vdW-DF predicts that Pb2HfTiO6 (Pmm2, orthorhombic) has a volume of 14 Å³ per atom.
DFT (PBE) gives WN (P63mc, hexagonal) a volume of 12 Å³ per atom. Experimentally, WN (P-6m2) has a volume of 10.23 Å³/atom (diffraction).
SevenNet-0 (machine-learned potential) gives TiMoRu2Si2 (Pmc21, orthorhombic) a volume of 14 Å³ per atom.
PET-MAD-S 1.6 (machine-learned potential) predicts that Si (Ia-3) (+1.5% biaxial strain in the (001) plane) has a volume of 19 Å³ per atom. As measured, unstrained Si (Ia-3) has a volume of 18.26 Å³/atom (diffraction).
SevenNet-l3i5 (machine-learned potential) gives Y2LuScO6 (P-6m2, hexagonal) a volume of 14 Å³ per atom.
DFT (PBEsol) gives Ta2GeSn (P-6m2, hexagonal) a volume of 26 Å³ per atom.
PET-OMat-S+D3(BJ) (machine-learned potential) gives AlGa2N3 (Cmc21, orthorhombic) a volume of 11 Å³ per atom.
DFT (r2SCAN) predicts that HfZr3O8 (P-4m2, tetragonal) (+0.8% (001) biaxial strain) has a volume of 11 Å³ per atom.
DFT (PBEsol) gives SnSiC2 (P3m1) (-1.5% uniaxial strain along [1-100]) a volume of 13 Å³ per atom.
PET-OMat-S (machine-learned potential) predicts that HfTiNbN3 (P-3m1) (-3% uniaxial strain along [0001]) has a volume of 11 Å³ per atom.
EAM (force field) predicts that NiCo2Ag (P4/mmm, tetragonal) has a volume of 13 Å³ per atom.
DFT (PBEsol) predicts that simple cubic Bi (Pm-3m) has a volume of 34 Å³ per atom. In experiments on Bi (R-3m), the volume is 35.39 Å³/atom (diffraction).